DFT results

monoclinic scandium bismuth oxide (ScBiO₃) in Cc, under an applied pressure of 2.5 GPa
functional: DFT (PBEsol)
volume per atom: 13.1 Å³/atom
expt.: ScBiO3 (C2) at ambient pressure: volume = 13.73 Å³/atom (diffraction)